First-principles data

We ran PBE on ScAlO3 [R3c] (at 7.5 GPa) and found that its volume is 10 Å³ per atom. Experiment gives ScAlO3 (Pnma) at ambient pressure a volume of 9.30 Å³/atom (283 K, diffraction).